Relaxed structures from a DFT study of Be on Mo's site in MoS2 (P63/mmc)

They can include metastable forms and reference structures, such as a clean host or a free molecule. Learned potentials proposed many of the starting structures, and made any amorphous part.

A periodic cell (BeMo17S36, charge +1, atomic moments summing to 0.9 μB), relaxed in r2SCAN+rVV10 with forces of up to 0.22 eV/Å left:
54
Lattice="9.5196 0 0 4.7598 8.2442 0 0 0 12.4361" pbc="T T T"
S 1.689 0.838 1.446
S 7.967 6.429 1.439
S 4.87 0.927 1.526
S 6.366 3.629 1.521
S 3.161 3.656 1.456
S 9.507 3.801 1.452
S 4.742 6.449 1.519
S 11.168 6.505 1.519
S 8.296 1.124 1.953
Mo 3.175 1.777 2.969
Mo 4.74 4.573 3.047
Mo 11.058 4.611 2.968
Mo 7.901 4.65 3.025
Mo 6.399 7.266 3.016
Mo 9.528 7.334 3.051
Mo 12.694 7.319 3.149
Mo 6.34 1.845 3.163
Be 9.259 1.683 3.874
S 3.096 3.623 4.52
S 1.565 0.868 4.557
S 4.692 0.913 4.611
S 6.33 3.699 4.63
S 9.469 3.675 4.558
S 4.777 6.388 4.623
S 7.946 6.425 4.624
S 11.069 6.359 4.612
S 7.743 0.804 4.9
S 3.179 1.835 7.776
S 6.346 1.839 7.781
S 9.526 1.835 7.771
S 4.763 4.581 7.779
S 7.937 4.584 7.774
S 11.112 4.581 7.773
S 6.35 7.327 7.776
S 9.524 7.331 7.775
S 12.702 7.323 7.78
Mo 1.595 0.922 9.327
Mo 4.769 0.923 9.331
Mo 7.943 0.923 9.322
Mo 3.181 3.67 9.332
Mo 6.356 3.672 9.332
Mo 9.528 3.671 9.325
Mo 4.769 6.419 9.335
Mo 7.941 6.419 9.33
Mo 11.116 6.418 9.329
S 3.175 1.831 10.88
S 6.356 1.833 10.881
S 9.522 1.835 10.875
S 4.763 4.583 10.882
S 7.939 4.583 10.878
S 11.107 4.584 10.879
S 6.352 7.334 10.879
S 9.526 7.331 10.877
S 12.695 7.337 10.88

A periodic cell (BeMo17S36, charge +1, net moment 1 μB), relaxed in HSE06 with forces of up to 0.14 eV/Å left:
54
Lattice="9.5196 0 0 4.7598 8.2442 0 0 0 12.4361" pbc="T T T"
S 4.765 0.95 1.494
S 3.139 3.69 1.473
S 6.38 3.685 1.474
S 9.49 3.813 1.514
S 4.75 6.448 1.5
S 7.913 6.503 1.468
S 11.116 6.498 1.486
S 1.513 0.992 1.641
S 8.016 0.995 1.627
Mo 3.166 1.821 3.003
Mo 6.344 1.832 3.01
Mo 4.757 4.582 3.01
Mo 7.944 4.687 2.987
Mo 11.079 4.661 2.989
Mo 12.687 7.335 3.043
Mo 9.514 7.376 3.025
Mo 6.345 7.332 3.056
Be 9.513 1.85 4.323
S 4.758 0.954 4.55
S 3.139 3.689 4.514
S 6.381 3.686 4.521
S 9.507 3.843 4.636
S 4.745 6.399 4.567
S 11.091 6.448 4.558
S 7.947 6.457 4.58
S 1.697 0.864 4.704
S 7.818 0.869 4.7
S 3.192 1.834 7.785
S 6.355 1.833 7.785
S 9.532 1.831 7.776
S 4.773 4.576 7.789
S 7.94 4.579 7.783
S 11.124 4.579 7.783
S 6.357 7.32 7.784
S 9.532 7.328 7.784
S 12.708 7.321 7.784
Mo 1.605 0.918 9.31
Mo 4.777 0.919 9.32
Mo 7.95 0.918 9.311
Mo 3.189 3.665 9.323
Mo 6.365 3.665 9.323
Mo 9.536 3.668 9.31
Mo 4.777 6.415 9.322
Mo 7.949 6.414 9.318
Mo 11.123 6.415 9.317
S 9.533 1.831 10.839
S 7.952 4.579 10.848
S 11.111 4.579 10.848
S 6.361 7.333 10.848
S 9.531 7.327 10.848
S 12.704 7.331 10.848
S 3.181 1.825 10.851
S 6.363 1.825 10.851
S 4.772 4.577 10.852

A periodic cell (BeMo17S36, charge -1, net moment 1 μB), relaxed in HSE06 with forces of up to 0.12 eV/Å left:
54
Lattice="9.5196 0 0 4.7598 8.2442 0 0 0 12.4361" pbc="T T T"
S 1.701 0.829 1.478
S 4.875 0.924 1.546
S 3.136 3.646 1.481
S 6.346 3.632 1.54
S 9.496 3.803 1.491
S 4.734 6.439 1.549
S 7.955 6.425 1.482
S 11.163 6.511 1.537
S 8.322 1.135 1.987
Mo 3.183 1.76 2.977
Mo 4.723 4.564 3.045
Mo 7.886 4.634 3.033
Mo 11.042 4.631 2.979
Mo 6.388 7.265 3.036
Mo 9.528 7.33 3.055
Mo 6.348 1.858 3.155
Mo 12.697 7.32 3.155
Be 9.287 1.693 3.862
S 1.577 0.868 4.545
S 3.082 3.613 4.501
S 9.478 3.675 4.539
S 4.711 0.912 4.593
S 6.315 3.704 4.607
S 4.773 6.377 4.601
S 7.945 6.415 4.602
S 11.073 6.373 4.6
S 7.77 0.818 4.874
S 3.178 1.836 7.788
S 6.348 1.841 7.79
S 9.528 1.837 7.784
S 4.762 4.582 7.791
S 7.937 4.585 7.788
S 11.112 4.583 7.788
S 6.352 7.33 7.789
S 9.525 7.332 7.788
S 12.701 7.326 7.79
Mo 1.595 0.922 9.322
Mo 4.768 0.924 9.324
Mo 7.942 0.923 9.316
Mo 3.179 3.67 9.326
Mo 6.355 3.672 9.327
Mo 9.528 3.671 9.322
Mo 4.769 6.418 9.327
Mo 7.942 6.419 9.325
Mo 11.116 6.419 9.324
S 3.178 1.832 10.86
S 6.357 1.833 10.858
S 9.523 1.834 10.855
S 4.764 4.583 10.861
S 7.94 4.582 10.859
S 11.108 4.584 10.86
S 6.352 7.334 10.859
S 9.528 7.333 10.858
S 12.698 7.337 10.858

A periodic cell (BeMo17S36, charge -2, net moment 2 μB), relaxed in HSE06 with forces of up to 0.17 eV/Å left:
54
Lattice="9.5196 0 0 4.7598 8.2442 0 0 0 12.4361" pbc="T T T"
S 7.816 0.807 1.33
S 1.564 0.879 1.648
S 4.731 0.884 1.561
S 6.378 3.667 1.591
S 4.811 6.343 1.566
S 7.957 6.407 1.578
S 11.099 6.362 1.562
S 3.13 3.604 1.656
S 9.513 3.638 1.654
Be 9.298 1.68 2.4
Mo 6.35 1.794 3.027
Mo 12.733 7.276 3.019
Mo 4.767 4.537 3.125
Mo 6.371 7.245 3.138
Mo 9.546 7.319 3.116
Mo 3.221 1.749 3.178
Mo 7.951 4.639 3.153
Mo 11.099 4.62 3.179
S 8.276 1.077 4.241
S 4.872 0.891 4.65
S 6.392 3.605 4.622
S 4.755 6.398 4.634
S 11.182 6.486 4.642
S 1.695 0.842 4.693
S 3.171 3.625 4.676
S 9.54 3.794 4.716
S 7.973 6.43 4.683
S 3.178 1.828 7.765
S 6.356 1.827 7.767
S 9.523 1.829 7.766
S 4.765 4.576 7.765
S 7.939 4.577 7.765
S 11.111 4.578 7.765
S 6.351 7.327 7.765
S 9.526 7.327 7.768
S 12.699 7.331 7.767
Mo 1.595 0.916 9.302
Mo 4.768 0.917 9.303
Mo 7.943 0.917 9.309
Mo 3.18 3.663 9.302
Mo 6.355 3.664 9.301
Mo 9.528 3.665 9.302
Mo 4.769 6.412 9.301
Mo 7.941 6.412 9.302
Mo 11.116 6.411 9.302
S 3.177 1.829 10.84
S 6.35 1.832 10.838
S 9.528 1.831 10.841
S 4.764 4.575 10.838
S 7.939 4.577 10.838
S 11.112 4.576 10.84
S 6.352 7.325 10.839
S 9.526 7.324 10.838
S 12.701 7.32 10.837

A periodic cell (BeMo17S36, charge -3, net moment 1 μB), relaxed in HSE06 with forces of up to 0.15 eV/Å left:
54
Lattice="9.5196 0 0 4.7598 8.2442 0 0 0 12.4361" pbc="T T T"
S 1.671 0.847 1.499
S 4.849 0.916 1.541
S 3.149 3.645 1.517
S 9.507 3.784 1.484
S 7.96 6.43 1.523
S 11.153 6.493 1.54
S 6.347 3.631 1.56
S 4.735 6.42 1.565
S 8.251 1.094 1.94
Mo 3.201 1.775 3.021
Mo 7.912 4.618 3.035
Mo 11.072 4.627 3.014
Mo 6.368 7.277 3.045
Mo 4.738 4.561 3.067
Mo 9.532 7.332 3.076
Mo 6.318 1.841 3.161
Mo 12.691 7.286 3.165
Be 9.29 1.669 3.735
S 1.546 0.895 4.533
S 3.112 3.628 4.544
S 9.49 3.621 4.517
S 4.716 0.906 4.637
S 6.344 3.702 4.611
S 4.793 6.376 4.618
S 7.939 6.408 4.594
S 11.075 6.37 4.635
S 7.799 0.828 4.855
S 3.163 1.822 7.799
S 6.337 1.824 7.798
S 9.514 1.825 7.797
S 4.75 4.569 7.801
S 7.927 4.571 7.8
S 11.096 4.568 7.799
S 6.339 7.318 7.8
S 9.51 7.319 7.8
S 12.687 7.315 7.798
Mo 1.582 0.908 9.338
Mo 4.753 0.91 9.337
Mo 7.93 0.908 9.331
Mo 3.166 3.654 9.338
Mo 6.343 3.657 9.338
Mo 9.514 3.658 9.341
Mo 4.755 6.405 9.339
Mo 7.927 6.404 9.34
Mo 11.102 6.405 9.337
S 3.164 1.818 10.88
S 6.343 1.819 10.874
S 9.51 1.82 10.877
S 4.752 4.569 10.877
S 7.925 4.569 10.879
S 11.097 4.571 10.879
S 6.338 7.321 10.88
S 9.514 7.319 10.877
S 12.685 7.323 10.875

A periodic cell (BeMo17S36, charge +2), relaxed in HSE06:
54
Lattice="9.5196 0 0 4.7598 8.2442 0 0 0 12.4361" pbc="T T T"
S 7.777 0.81 1.428
S 1.676 0.813 1.551
S 4.743 0.911 1.65
S 9.49 3.742 1.64
S 4.764 6.372 1.633
S 7.96 6.402 1.623
S 11.079 6.384 1.648
S 3.11 3.63 1.714
S 6.354 3.665 1.667
Be 9.448 1.733 2.019
Mo 12.684 7.311 3.128
Mo 3.179 1.769 3.225
Mo 6.347 1.812 3.164
Mo 4.742 4.557 3.192
Mo 7.902 4.65 3.228
Mo 6.377 7.259 3.168
Mo 9.519 7.333 3.186
Mo 11.068 4.624 3.253
S 8.127 1.025 4.453
S 1.584 0.908 4.628
S 4.806 0.917 4.712
S 3.143 3.646 4.743
S 6.362 3.643 4.725
S 9.503 3.796 4.739
S 4.75 6.429 4.696
S 11.139 6.482 4.718
S 7.928 6.455 4.766
S 3.174 1.827 7.759
S 6.353 1.826 7.758
S 9.52 1.832 7.766
S 4.762 4.581 7.756
S 7.941 4.581 7.756
S 11.101 4.58 7.757
S 6.349 7.332 7.757
S 9.52 7.329 7.761
S 12.694 7.337 7.755
Mo 1.593 0.921 9.288
Mo 4.768 0.922 9.284
Mo 7.941 0.921 9.29
Mo 3.179 3.67 9.277
Mo 6.356 3.67 9.275
Mo 9.526 3.672 9.286
Mo 4.767 6.421 9.278
Mo 7.938 6.418 9.281
Mo 11.115 6.419 9.28
S 3.176 1.836 10.814
S 6.346 1.84 10.813
S 9.522 1.835 10.821
S 4.761 4.582 10.808
S 7.93 4.583 10.814
S 11.112 4.584 10.814
S 6.347 7.327 10.815
S 9.522 7.328 10.815
S 12.695 7.325 10.813

A periodic cell (BeMo17S36, charge -4), relaxed in HSE06 with forces of up to 0.26 eV/Å left:
54
Lattice="9.5196 0 0 4.7598 8.2442 0 0 0 12.4361" pbc="T T T"
S 7.768 0.815 1.369
S 4.692 0.892 1.576
S 6.325 3.687 1.606
S 4.779 6.373 1.614
S 7.916 6.403 1.632
S 11.058 6.358 1.582
S 1.511 0.905 1.716
S 3.109 3.62 1.67
S 9.476 3.61 1.694
Be 9.224 1.658 2.455
Mo 6.284 1.822 3.059
Mo 9.514 7.319 3.146
Mo 12.664 7.269 3.061
Mo 3.199 1.776 3.204
Mo 4.729 4.551 3.154
Mo 7.894 4.6 3.176
Mo 11.075 4.612 3.197
Mo 6.351 7.272 3.188
S 8.226 1.08 4.279
S 1.659 0.837 4.744
S 4.829 0.896 4.698
S 3.136 3.639 4.699
S 6.334 3.62 4.655
S 9.493 3.739 4.725
S 4.716 6.406 4.662
S 7.946 6.408 4.691
S 11.132 6.468 4.688
S 3.166 1.829 7.783
S 6.341 1.829 7.785
S 9.509 1.832 7.783
S 4.755 4.584 7.78
S 7.926 4.573 7.778
S 11.096 4.577 7.779
S 6.341 7.326 7.785
S 9.513 7.327 7.786
S 12.686 7.332 7.786
Mo 1.582 0.921 9.319
Mo 4.759 0.922 9.325
Mo 7.929 0.922 9.331
Mo 3.169 3.671 9.325
Mo 6.343 3.663 9.322
Mo 9.51 3.667 9.323
Mo 4.758 6.415 9.324
Mo 7.927 6.399 9.325
Mo 11.104 6.406 9.321
S 3.163 1.83 10.861
S 6.34 1.834 10.866
S 9.516 1.833 10.865
S 4.755 4.581 10.863
S 7.922 4.572 10.867
S 11.098 4.577 10.865
S 6.342 7.33 10.861
S 9.514 7.325 10.86
S 12.687 7.323 10.861

A periodic cell (BeMo17S36, charge -2), relaxed in HSE06 with forces of up to 0.12 eV/Å left:
54
Lattice="9.5196 0 0 4.7598 8.2442 0 0 0 12.4361" pbc="T T T"
S 7.803 0.804 1.324
S 4.733 0.9 1.584
S 6.355 3.682 1.577
S 4.811 6.36 1.577
S 7.962 6.394 1.602
S 11.1 6.354 1.569
S 1.574 0.863 1.661
S 3.132 3.61 1.655
S 9.506 3.638 1.659
Be 9.303 1.676 2.388
Mo 6.363 1.838 3.032
Mo 12.726 7.277 3.027
Mo 4.763 4.547 3.134
Mo 9.557 7.313 3.119
Mo 3.2 1.764 3.184
Mo 7.931 4.602 3.159
Mo 11.088 4.601 3.182
Mo 6.396 7.255 3.16
S 8.306 1.089 4.209
S 4.878 0.907 4.631
S 6.372 3.614 4.641
S 4.756 6.41 4.638
S 11.183 6.475 4.643
S 1.722 0.796 4.703
S 3.17 3.632 4.69
S 9.521 3.787 4.694
S 7.986 6.407 4.674
S 3.178 1.827 7.762
S 6.356 1.826 7.764
S 9.523 1.828 7.765
S 4.765 4.577 7.762
S 7.94 4.576 7.761
S 11.108 4.578 7.761
S 6.351 7.327 7.762
S 9.528 7.328 7.763
S 12.698 7.331 7.764
Mo 1.596 0.915 9.299
Mo 4.769 0.917 9.3
Mo 7.942 0.917 9.307
Mo 3.179 3.663 9.298
Mo 6.355 3.664 9.298
Mo 9.528 3.665 9.3
Mo 4.769 6.412 9.298
Mo 7.941 6.413 9.297
Mo 11.116 6.411 9.3
S 3.177 1.829 10.837
S 6.349 1.833 10.836
S 9.528 1.83 10.839
S 4.763 4.575 10.834
S 7.938 4.579 10.835
S 11.112 4.576 10.837
S 6.353 7.325 10.836
S 9.525 7.324 10.836
S 12.7 7.32 10.836

A periodic cell (BeMo17S36), relaxed in HSE06 with forces of up to 0.16 eV/Å left:
54
Lattice="9.5196 0 0 4.7598 8.2442 0 0 0 12.4361" pbc="T T T"
S 1.696 0.824 1.479
S 6.366 3.63 1.54
S 3.151 3.653 1.474
S 9.492 3.815 1.478
S 4.739 6.45 1.542
S 7.964 6.434 1.455
S 11.167 6.506 1.549
S 4.87 0.926 1.551
S 8.307 1.133 1.991
Mo 3.174 1.766 2.969
Mo 4.734 4.566 3.046
Mo 11.047 4.612 2.967
Mo 7.888 4.668 3.032
Mo 6.402 7.247 3.031
Mo 9.518 7.329 3.055
Mo 6.342 1.851 3.16
Mo 12.703 7.314 3.16
Be 9.269 1.689 3.883
S 1.576 0.857 4.543
S 3.089 3.618 4.496
S 9.464 3.686 4.542
S 4.697 0.914 4.588
S 6.325 3.699 4.61
S 4.778 6.379 4.609
S 7.951 6.424 4.626
S 11.069 6.358 4.588
S 7.746 0.805 4.879
S 3.18 1.837 7.789
S 6.347 1.841 7.792
S 9.527 1.837 7.784
S 4.763 4.582 7.793
S 7.936 4.585 7.79
S 11.114 4.583 7.788
S 6.351 7.329 7.791
S 9.526 7.333 7.79
S 12.702 7.325 7.792
Mo 1.595 0.922 9.322
Mo 4.769 0.924 9.325
Mo 7.943 0.924 9.317
Mo 3.18 3.669 9.327
Mo 6.355 3.672 9.328
Mo 9.528 3.671 9.321
Mo 4.769 6.418 9.328
Mo 7.942 6.419 9.325
Mo 11.117 6.419 9.324
S 3.177 1.831 10.86
S 6.357 1.833 10.859
S 9.524 1.835 10.853
S 4.763 4.583 10.861
S 7.942 4.583 10.856
S 11.108 4.584 10.858
S 6.353 7.335 10.857
S 9.529 7.333 10.857
S 12.697 7.337 10.858

A periodic cell (BeMo17S36, charge -1, net moment 3 μB), relaxed in HSE06:
54
Lattice="9.5196 0 0 4.7598 8.2442 0 0 0 12.4361" pbc="T T T"
S 1.669 0.866 1.485
S 4.846 0.915 1.529
S 3.162 3.66 1.499
S 9.518 3.774 1.48
S 7.962 6.433 1.497
S 11.147 6.493 1.529
S 6.363 3.631 1.555
S 4.736 6.442 1.557
S 8.249 1.099 1.934
Mo 3.199 1.793 3.002
Mo 7.935 4.629 3.027
Mo 11.085 4.622 3.002
Mo 6.387 7.305 3.027
Mo 4.746 4.57 3.056
Mo 9.528 7.335 3.06
Mo 6.316 1.817 3.155
Mo 12.662 7.308 3.158
Be 9.254 1.683 3.81
S 1.547 0.902 4.538
S 3.121 3.636 4.531
S 9.489 3.643 4.54
S 4.699 0.903 4.619
S 6.35 3.696 4.596
S 4.789 6.397 4.597
S 7.939 6.419 4.588
S 11.061 6.366 4.62
S 7.759 0.814 4.862
S 3.178 1.836 7.788
S 6.348 1.84 7.79
S 9.528 1.838 7.785
S 4.765 4.583 7.79
S 7.939 4.585 7.788
S 11.112 4.582 7.788
S 6.352 7.331 7.789
S 9.524 7.332 7.789
S 12.701 7.327 7.79
Mo 1.596 0.923 9.324
Mo 4.768 0.924 9.324
Mo 7.943 0.923 9.317
Mo 3.181 3.67 9.325
Mo 6.356 3.672 9.325
Mo 9.528 3.671 9.323
Mo 4.77 6.419 9.326
Mo 7.941 6.419 9.324
Mo 11.116 6.418 9.323
S 3.178 1.834 10.86
S 6.357 1.833 10.858
S 9.523 1.834 10.857
S 4.766 4.583 10.86
S 7.94 4.583 10.859
S 11.11 4.584 10.859
S 6.353 7.334 10.86
S 9.527 7.332 10.857
S 12.699 7.337 10.857

A periodic cell (BeMo17S36, charge +1, net moment 1 μB), relaxed in DD-RSH-CAM with forces of up to 0.11 eV/Å left:
54
Lattice="9.5196 0 0 4.7598 8.2442 0 0 0 12.4361" pbc="T T T"
S 4.756 0.958 1.487
S 3.151 3.691 1.47
S 6.374 3.688 1.465
S 9.491 3.75 1.536
S 4.752 6.458 1.481
S 7.921 6.486 1.462
S 11.112 6.477 1.478
S 1.498 0.988 1.631
S 7.997 0.99 1.592
Mo 3.164 1.843 3.003
Mo 6.339 1.847 2.998
Mo 4.762 4.596 3.002
Mo 11.089 4.641 2.987
Mo 7.947 4.67 2.984
Mo 6.356 7.35 3.027
Mo 12.683 7.341 3.016
Mo 9.515 7.374 3.014
Be 9.515 1.846 4.321
S 4.759 0.957 4.537
S 3.158 3.701 4.515
S 6.375 3.691 4.517
S 4.746 6.425 4.543
S 11.096 6.448 4.54
S 9.505 3.842 4.641
S 7.945 6.459 4.559
S 1.696 0.868 4.693
S 7.813 0.872 4.684
S 3.192 1.833 7.795
S 6.355 1.833 7.796
S 9.532 1.83 7.787
S 4.774 4.576 7.801
S 7.94 4.579 7.794
S 11.124 4.579 7.793
S 6.358 7.319 7.795
S 9.531 7.327 7.795
S 12.708 7.321 7.794
Mo 1.605 0.918 9.321
Mo 4.777 0.919 9.331
Mo 7.95 0.919 9.321
Mo 3.19 3.666 9.334
Mo 6.365 3.665 9.334
Mo 9.536 3.668 9.32
Mo 4.778 6.416 9.334
Mo 7.949 6.414 9.329
Mo 11.123 6.415 9.328
S 9.533 1.831 10.847
S 3.18 1.825 10.861
S 6.364 1.825 10.861
S 4.772 4.578 10.86
S 7.953 4.578 10.858
S 11.111 4.579 10.857
S 6.361 7.335 10.859
S 9.531 7.326 10.856
S 12.702 7.332 10.857

A periodic cell (BeMo17S36, charge -1, net moment 1 μB), relaxed in DD-RSH-CAM with forces of up to 0.12 eV/Å left:
54
Lattice="9.5196 0 0 4.7598 8.2442 0 0 0 12.4361" pbc="T T T"
S 1.699 0.829 1.476
S 4.872 0.924 1.547
S 3.138 3.647 1.48
S 6.347 3.632 1.54
S 9.495 3.802 1.488
S 4.733 6.44 1.55
S 7.954 6.426 1.482
S 11.163 6.51 1.537
S 8.322 1.136 1.987
Mo 3.18 1.764 2.978
Mo 4.724 4.565 3.045
Mo 7.889 4.634 3.031
Mo 11.046 4.628 2.98
Mo 6.388 7.267 3.035
Mo 9.528 7.33 3.054
Mo 6.347 1.856 3.155
Mo 12.697 7.32 3.154
Be 9.286 1.692 3.863
S 1.576 0.868 4.546
S 3.085 3.615 4.503
S 9.479 3.674 4.539
S 4.71 0.911 4.592
S 6.317 3.704 4.606
S 4.774 6.378 4.601
S 7.944 6.415 4.6
S 11.072 6.372 4.599
S 7.769 0.817 4.877
S 3.178 1.836 7.788
S 6.348 1.841 7.79
S 9.527 1.837 7.785
S 4.762 4.582 7.792
S 7.937 4.585 7.789
S 11.112 4.583 7.788
S 6.351 7.329 7.79
S 9.525 7.332 7.789
S 12.701 7.326 7.79
Mo 1.596 0.922 9.322
Mo 4.768 0.924 9.324
Mo 7.943 0.923 9.316
Mo 3.18 3.67 9.326
Mo 6.355 3.672 9.327
Mo 9.528 3.671 9.322
Mo 4.769 6.418 9.327
Mo 7.942 6.419 9.325
Mo 11.116 6.419 9.324
S 3.177 1.831 10.86
S 6.356 1.833 10.858
S 9.523 1.834 10.855
S 4.764 4.582 10.86
S 7.941 4.582 10.859
S 11.108 4.584 10.86
S 6.352 7.334 10.859
S 9.528 7.333 10.858
S 12.698 7.337 10.858

A periodic cell (BeMo17S36, charge -2, net moment 2 μB), relaxed in DD-RSH-CAM with forces of up to 0.15 eV/Å left:
54
Lattice="9.5196 0 0 4.7598 8.2442 0 0 0 12.4361" pbc="T T T"
S 7.816 0.808 1.326
S 1.566 0.879 1.647
S 4.732 0.885 1.563
S 6.377 3.668 1.591
S 4.811 6.344 1.568
S 7.957 6.407 1.579
S 11.098 6.363 1.563
S 3.13 3.604 1.658
S 9.514 3.639 1.653
Be 9.298 1.68 2.397
Mo 6.353 1.796 3.026
Mo 12.732 7.278 3.018
Mo 4.766 4.536 3.125
Mo 6.373 7.246 3.139
Mo 9.546 7.318 3.116
Mo 3.221 1.748 3.179
Mo 7.95 4.637 3.154
Mo 11.097 4.621 3.18
S 8.278 1.077 4.241
S 4.874 0.891 4.648
S 6.391 3.604 4.622
S 4.754 6.4 4.633
S 11.182 6.487 4.642
S 1.696 0.841 4.696
S 3.17 3.625 4.676
S 9.54 3.791 4.717
S 7.974 6.429 4.683
S 3.178 1.827 7.765
S 6.356 1.827 7.767
S 9.523 1.829 7.766
S 4.764 4.576 7.765
S 7.939 4.577 7.765
S 11.111 4.577 7.764
S 6.351 7.327 7.765
S 9.526 7.327 7.768
S 12.699 7.33 7.767
Mo 1.595 0.916 9.302
Mo 4.768 0.917 9.303
Mo 7.943 0.917 9.309
Mo 3.18 3.663 9.302
Mo 6.355 3.664 9.301
Mo 9.529 3.665 9.302
Mo 4.769 6.412 9.301
Mo 7.941 6.412 9.301
Mo 11.116 6.411 9.302
S 3.177 1.828 10.84
S 6.35 1.832 10.838
S 9.528 1.831 10.841
S 4.764 4.575 10.837
S 7.938 4.577 10.838
S 11.111 4.576 10.839
S 6.352 7.325 10.839
S 9.525 7.324 10.838
S 12.701 7.32 10.837

A periodic cell (BeMo17S36, charge -3, net moment 1 μB), relaxed in DD-RSH-CAM with forces of up to 0.13 eV/Å left:
54
Lattice="9.5196 0 0 4.7598 8.2442 0 0 0 12.4361" pbc="T T T"
S 1.67 0.847 1.498
S 4.848 0.916 1.541
S 3.15 3.645 1.517
S 9.506 3.784 1.482
S 7.96 6.431 1.523
S 11.152 6.492 1.541
S 6.349 3.631 1.562
S 4.735 6.421 1.567
S 8.252 1.095 1.941
Mo 3.2 1.776 3.021
Mo 7.915 4.62 3.034
Mo 11.073 4.625 3.014
Mo 6.37 7.278 3.044
Mo 4.739 4.561 3.066
Mo 9.532 7.332 3.076
Mo 6.317 1.838 3.161
Mo 12.689 7.286 3.166
Be 9.289 1.668 3.736
S 1.547 0.894 4.533
S 3.113 3.629 4.543
S 9.49 3.621 4.517
S 4.715 0.906 4.636
S 6.346 3.702 4.609
S 4.793 6.378 4.617
S 7.939 6.409 4.593
S 11.075 6.369 4.634
S 7.798 0.827 4.857
S 3.163 1.821 7.798
S 6.337 1.824 7.799
S 9.514 1.825 7.797
S 4.75 4.569 7.801
S 7.927 4.571 7.8
S 11.096 4.568 7.8
S 6.339 7.318 7.801
S 9.51 7.319 7.8
S 12.687 7.315 7.798
Mo 1.582 0.908 9.338
Mo 4.753 0.911 9.337
Mo 7.93 0.908 9.331
Mo 3.166 3.654 9.338
Mo 6.342 3.657 9.338
Mo 9.514 3.659 9.341
Mo 4.755 6.405 9.339
Mo 7.926 6.404 9.341
Mo 11.103 6.405 9.337
S 3.163 1.817 10.881
S 6.343 1.819 10.874
S 9.51 1.82 10.876
S 4.752 4.569 10.877
S 7.925 4.569 10.879
S 11.097 4.57 10.879
S 6.338 7.321 10.88
S 9.514 7.32 10.877
S 12.684 7.322 10.875

A periodic cell (BeMo17S36, charge +2), relaxed in DD-RSH-CAM:
54
Lattice="9.5196 0 0 4.7598 8.2442 0 0 0 12.4361" pbc="T T T"
S 7.778 0.81 1.427
S 1.677 0.812 1.55
S 9.489 3.743 1.639
S 4.765 6.371 1.632
S 7.959 6.402 1.623
S 11.08 6.384 1.65
S 4.744 0.912 1.652
S 3.112 3.63 1.712
S 6.352 3.666 1.665
Be 9.449 1.733 2.019
Mo 12.688 7.311 3.128
Mo 3.177 1.773 3.225
Mo 6.349 1.816 3.165
Mo 4.742 4.557 3.192
Mo 7.9 4.648 3.227
Mo 6.374 7.259 3.168
Mo 9.518 7.332 3.186
Mo 11.07 4.62 3.253
S 8.128 1.025 4.456
S 1.583 0.907 4.629
S 4.806 0.918 4.71
S 3.144 3.647 4.745
S 6.361 3.644 4.727
S 9.501 3.795 4.739
S 4.75 6.427 4.697
S 11.14 6.482 4.716
S 7.927 6.454 4.765
S 3.173 1.827 7.759
S 6.353 1.825 7.759
S 9.52 1.832 7.766
S 4.762 4.581 7.757
S 7.941 4.581 7.757
S 11.1 4.58 7.757
S 6.349 7.332 7.757
S 9.52 7.329 7.762
S 12.694 7.336 7.756
Mo 1.593 0.921 9.288
Mo 4.768 0.922 9.284
Mo 7.941 0.922 9.29
Mo 3.179 3.67 9.277
Mo 6.356 3.67 9.274
Mo 9.526 3.672 9.286
Mo 4.767 6.421 9.278
Mo 7.938 6.418 9.28
Mo 11.115 6.419 9.28
S 3.176 1.836 10.814
S 6.346 1.839 10.813
S 9.522 1.835 10.82
S 4.761 4.582 10.807
S 7.929 4.583 10.814
S 11.112 4.584 10.813
S 6.347 7.327 10.814
S 9.522 7.328 10.814
S 12.695 7.325 10.812

A periodic cell (BeMo17S36, charge -2), relaxed in DD-RSH-CAM with forces of up to 0.11 eV/Å left:
54
Lattice="9.5196 0 0 4.7598 8.2442 0 0 0 12.4361" pbc="T T T"
S 7.799 0.801 1.326
S 4.731 0.899 1.588
S 6.362 3.683 1.58
S 4.813 6.366 1.58
S 7.961 6.394 1.602
S 11.097 6.352 1.57
S 1.575 0.867 1.663
S 3.139 3.615 1.654
S 9.508 3.635 1.661
Be 9.3 1.674 2.39
Mo 6.363 1.833 3.036
Mo 12.72 7.278 3.03
Mo 4.769 4.55 3.134
Mo 9.552 7.31 3.121
Mo 3.197 1.773 3.183
Mo 7.938 4.604 3.161
Mo 11.093 4.594 3.181
Mo 6.403 7.262 3.161
S 8.302 1.086 4.213
S 4.872 0.906 4.63
S 6.375 3.614 4.64
S 4.758 6.413 4.636
S 11.179 6.468 4.642
S 1.712 0.8 4.705
S 3.173 3.636 4.689
S 9.519 3.776 4.698
S 7.986 6.406 4.677
S 3.178 1.826 7.759
S 6.356 1.825 7.763
S 9.523 1.829 7.765
S 4.766 4.577 7.761
S 7.941 4.575 7.758
S 11.107 4.578 7.758
S 6.352 7.327 7.759
S 9.529 7.328 7.76
S 12.698 7.33 7.763
Mo 1.596 0.915 9.298
Mo 4.769 0.918 9.3
Mo 7.941 0.917 9.307
Mo 3.179 3.663 9.297
Mo 6.356 3.663 9.297
Mo 9.528 3.666 9.299
Mo 4.77 6.413 9.297
Mo 7.941 6.413 9.294
Mo 11.117 6.409 9.299
S 3.177 1.829 10.837
S 6.349 1.832 10.837
S 9.528 1.83 10.839
S 4.763 4.575 10.833
S 7.938 4.579 10.834
S 11.112 4.576 10.837
S 6.354 7.326 10.835
S 9.525 7.324 10.835
S 12.7 7.321 10.836
